With HSE06 hybrid DFT, we obtain for the (100) facet of tetragonal Pt3Ni (I4/mmm) (5.7 Å thick) (remark: doubtful: the cells may be in different spin or electronic states, so their differences needn't come from the stated change) a density of states within about 0.2 eV of the Fermi energy of 0.431 states/eV per atom, a DOS spin polarization near EF of -19.98 % and a largest single-site spin moment (m_max) of 1.511 μB.

Calculations on the (110) surface of Mn2FeGa (Fm-3m) (4.1 Å film) with SOGGA yield a net spin moment of 2.16 μB/atom.

Calculations on Bi at the Sc position (BiSc) in orthorhombic MgScInS4 (Imma) (1 out of 4) with DFT-LDA yield a calculated widest DOS gap near the Fermi level EF of 0.223 eV and a calculated gap between the highest occupied and lowest unoccupied levels of 0.223 eV.

Calculations on a neutral Ir-on-Co antisite defect (IrCo) (next to 4 Fe and 8 Ir) in tetragonal FeIr4Co3 (I4/mmm) (32 atoms per supercell) with PBEsol+DMFT yield a maximum PM-phase persistent d-shell moment of 1.648 μB and a maximum short-time (τ = 0) d-shell moment of 2.326 μB.

Calculations on hexagonal Cu7Ag (P-6m2) with SevenNet-0 (machine-learned potential) yield a volume per atom of 12.6 A^3/atom.

With WC, we obtain for Se at the Te position (SeTe) in tetragonal CdZn3S2Te2 (P-4m2) (1 out of 8) a calculated widest DOS gap near the Fermi level EF of 0.718 eV and a calculated gap between the highest occupied and lowest unoccupied levels of 0.718 eV.

Calculations on S at the P position (SP) (next to 3 Hf and 3 Zr) in trigonal HfZr3Sb2P2 (P3m1) (1 out of 8) with r2SCAN meta-GGA yield a lattice parameter a of 3.836 Å, a c lattice constant of 13.22 Å, a mean dopant-site bond length (CN = 6) of 2.603 Å and a ΔV/V (per-atom volumes) of -0.252 %.

Experiment gives undoped Tl4PbTe3 (tetragonal, I4/mcm) a band gap of 0.19 eV (single crystal, ellipsometry / UV-vis diffuse reflectance). With r2SCANh, we obtain for Sb at the Te position (SbTe) (10-fold site) in tetragonal Tl4PbTe3 (I4/mcm) (16.7% Sb doping) a calculated widest DOS gap near the Fermi level EF of 0.519 eV and a calculated gap between the highest occupied and lowest unoccupied levels of 0.000 eV.